Calculated properties

## YAlN2 [P3m1]
PET-OMAD-S (machine-learned potential) results
average volume per atom: 14 Å3/atom

## AgAl [P-3m1, trigonal]
DFT (PBEsol) results
average volume per atom: 16 Å3/atom
measured: AgAl (R-3m): volume 17.18 Å³/atom (diffraction)

## TiN [P63/mmc]
DFT (PBE) results
average volume per atom: 10 Å3/atom
measured: TiN (Fm-3m): volume 9.51 Å³/atom (diffraction)

## HfZr2TiO8 [Amm2]
DFT (PBEsol) results
average volume per atom: 11 Å3/atom